Calculated properties

Measurements on Zr2Ni (I4/mcm) find a formation enthalpy of -112 kJ/mol (powder, calorimetry). Within LAK, C16 Zr2Ni (space group I4/mcm) is found to have an E_f of -0.2 eV per atom.
NaCl-type TmTe (4f electrons in the valence) was studied in HSEsol, where its E_f equals -1.8 eV per atom.
Measurements on TiCo2Si (Fm-3m) find a formation enthalpy of -245.6 kJ/mol (powder, 298 K, high-temperature direct synthesis calorimetry). full-Heusler TiCo2Si was studied in r2SCANh, where its E_f equals -0.7 eV per atom.
In experiments on BeSO4 (I-4), the formation enthalpy is -1205.2 kJ/mol (alpha). Within PET-OMat (a learned potential that was trained on PBE), at its own relaxed structure and not DFT's, BeSO4 (space group I-4) is found to have an E_f of -1.8 eV per atom.
As measured, ScB2 (P6/mmm) has a formation enthalpy of -307 kJ/mol (AlB2 type, solution calorimetry). Within RPBE, AlB2-type ScB2 is found to have an E_f of -0.8 eV per atom.
In the lab, K2HgC4N4 (Fd-3m) shows a formation enthalpy of -32.2 kJ/mol, or -0.0303 eV/atom. cyanospinel K2HgC4N4 was studied in vdW-DF-cx, where its E_f equals 0.0 eV per atom.
Experiment gives Al2Ca (Fd-3m) a formation enthalpy of -100 kJ/mol, or -0.346 eV/atom. C15 Al2Ca was studied in optB88-vdW, where its E_f equals -0.4 eV per atom.
Experiment gives CrF3 (R-3c) a formation enthalpy of -1159 kJ/mol (hexagonal, 298 K). Within PBE, CrF3 (space group R-3c, #167) is found to have an E_f of -2.6 eV per atom.
As measured, BeI2 (phase not stated) has a formation enthalpy of -189 kJ/mol (298 K). BeI2 (space group I41/acd, #142) was studied in HSE06+D3, where its E_f equals -0.6 eV per atom.
As measured, Rh3Th7 (P63mc) has a formation enthalpy of -757.3 kJ/mol (hexagonal, 298 K). Rh3Th7 (space group P63mc, #186) was studied in PBEsol, where its E_f equals -0.5 eV per atom.
Within OFR2, SnCdTl2Se4 (space group I-42m, #121) is found to have an E_f of -0.5 eV per atom.
Experiment gives CuY (Pm-3m) a formation enthalpy of -39 kJ/mol. Within BEEF-vdW, with its ensemble's spread, B2 CuY is found to have an E_f of -0.3 eV per atom.
B6O (space group R-3m) was studied in r2SCAN+D4, where its E_f equals -0.8 eV per atom.
When TaCl5 (C2/m) is measured, the formation enthalpy is -859 kJ/mol (monoclinic, 298 K). TaCl5 (space group C2/m, #12) was studied in r2SCAN+rVV10, where its E_f equals -1.7 eV per atom.
Within PBE, Mo5Ge3 (space group P63/mcm) is found to have an E_f of 0.0 eV per atom.
Measurements on SrO2H2 (Pnma) find a formation enthalpy of -959.4 kJ/mol, or -1.989 eV/atom (298 K). SrO2H2 (space group Pnma, #62) was studied in MS2, where its E_f equals -1.8 eV per atom.
Within r2SCAN, brownmillerite-type Co2Sr2O5 (space group Ima2, #46) is found to have an E_f of -2.1 eV per atom.
In the lab, Mg2Ca (P63/mmc) shows a formation enthalpy of -40.2 kJ/mol (Laves phase, 298 K, Sn solution calorimetry). Within AM05, Mg2Ca (space group P63/mmc, #194) is found to have an E_f of -0.1 eV per atom.
Experiment gives UN (Fm-3m) a formation enthalpy of -69.5 kcal/mol, or -1.51 eV/atom (298 K). UN (space group Fm-3m, #225) was studied in r2SCAN+rVV10, corrected for spin-orbit coupling, where its E_f equals -1.6 eV per atom.
Measurements on WSe2 (P63/mmc) find a formation enthalpy of -190.2 kJ/mol (298.15 K, third-law evaluation of vapour pressures at 1173-1423 K, uncertainty 10 kJ/mol, Knudsen effusion). Within PBE, 2H-WSe2 is found to have an E_f of -0.6 eV per atom.
Experiment gives NiO (Fm-3m) a formation enthalpy of -239.7 kJ/mol (rocksalt, 298 K). Within BLYP, NiO (space group Fm-3m) is found to have an E_f of -0.7 eV per atom.
Within RPBE, Ga4Mn (space group Im-3m, #229) is found to have an E_f of -0.2 eV per atom.
Within PBE+D3, Co3Lu (space group R-3m, #166) is found to have an E_f of -0.2 eV per atom.
Within rVV10, Al3Pd2Sm (space group P6/mmm, #191) is found to have an E_f of -0.8 eV per atom.
Within SCAN, K3Cu3Th2S7 (space group Cmcm) is found to have an E_f of -1.5 eV per atom.
Cu2MnIn (space group Fm-3m) was studied in PBE+D3, where its E_f equals 0.1 eV per atom.
InTbO3 (space group P63cm, #185) was studied in LDA, where its E_f equals -2.9 eV per atom.
Within PET-OMATPES (a learned potential that was trained on r2SCAN), at its own relaxed structure and not DFT's, GaHfNi2 (space group Fm-3m, #225) is found to have an E_f of -0.6 eV per atom.
NbS2Cl2 (space group C2/m, #12) was studied in PBE0 (remark: it relaxed far from the starting structure), where its E_f equals -1.2 eV per atom.
As measured, Al14Ca12O33 (I-43d) has a formation enthalpy of -19374 kJ/mol, or -3.4034 eV/atom (298 K). Within HSE06+D3, Al14Ca12O33 (space group I-4, #82) is found to have an E_f of -3.2 eV per atom.
Within revPBE+D3, ZnNd2BaO5 (space group I4/mcm, #140) is found to have an E_f of -2.8 eV per atom.
In the lab, WTe2 (Pmn21) shows a formation enthalpy of -38 kJ/mol, or -0.131 eV/atom (single crystal, 298.15 K, fluorine combustion calorimetry). WTe2 (space group Pmn21, #31) was studied in OFR2, where its E_f equals -0.1 eV per atom.